crystal; symmetry; system; observed; functional; remark; result
ZrFe3Co2; Imm2; -; -; DFT (r2SCAN); -; ΔH_f -0.17 eV atom⁻¹
NbPt2; Immm; +1.6% biaxial strain in the (001) plane; -; PBEsol+DMFT; -; "largest lasting magnetic moment of any d shell in the paramagnetic regime 0.097 μ_B; maximum instantaneous local moment of a d shell 1.723 μ_B; quasiparticle mass renormalisation 1.063"
akimotoite (magnesium metasilicate); R-3; +3% uniaxial strain along [0001]; unstrained MgSiO3 (enstatite, Pbca): thermal conductivity = 4.34 W/(m K) (293 K); PET-OMAD-S (machine-learned potential); -; "lattice thermal conductivity at 300 K, averaged over x, y and z 17.87 W/(m·K); basal-plane (⊥ c) lattice thermal conductivity at T = 300 K 20.07 W/(m·K); c-axis κ_lat at 300 K 13.47 W/(m·K); mean phonon thermal conductivity κ_ph at 300 K, excluding phonon-isotope scattering 18.15 W/(m·K)"
SrZrPd2; P4/mmm; -; -; MN12-SX; doubtful; Fermi-surface average of v_F 5.010 10⁵ m/s
BaCdO2; R-3m; -; -; SCAN; doubtful: it includes the strain energy of another functional's geometry; ΔH_f -1.97 eV atom⁻¹
B4As3P; Cm; -; -; hybrid DFT (HSE06); -; mean atomic volume 13.0 Å³/atom
HfRh4Zn2Al; P4/mmm; -; -; DFT (PBEsol); -; mean atomic volume 14.0 Å³/atom
CoSnF6; R-3; -; -; hybrid DFT (HSE06); without LO-TO splitting; highest-frequency Γ mode without LO–TO splitting 629 cm-1
Au2HgGeS2Te2; Fmm2; -; -; WC; -; calculated bandgap 0.00 eV
KGdTe2; R-3m; -0.8% uniaxial strain along [0001]; -; hybrid DFT (HSE06); -; "maximum site-projected spin moment 7.069 μ_B; total energy per atom referenced to zero strain 0.268 meV/atom; uniaxial stress (tension positive) -0.294 GPa"
V2TaSn; Cmcm; -; -; HISS; -; DOS within ~0.2 eV of E_F 0.487 states/eV per atom
MgHf3N4; Pm-3m; -; -; DFT (r2SCAN); -; bulk modulus B_0 268 GPa
Mg2Pb2SnS5; R3m; +1.2% uniaxial strain along [0001]; -; hybrid DFT (HSE06); -; "calculated minimum direct band gap 1.308 eV; total energy per atom referenced to zero strain 0.825 meV/atom; uniaxial stress (tension positive) 0.988 GPa"
Mn2OsSi; Pmmm; +2.4% biaxial strain in the (100) plane; -; PBEsol+DMFT; -; calculated bandgap 0.00 eV
rhombohedral LaFeO3; R-3c; -2% uniaxial strain along [0001]; unstrained LaFeO3 (Pnma): volume = 12.14 Å³/atom (275 K, diffraction); DFT (r2SCAN); -; mean atomic volume 12.1 Å³/atom
SrNi2Si2N; Fmmm; -; -; rVV10; -; DOS within ~0.4 eV of E_F 0.357 states/eV per atom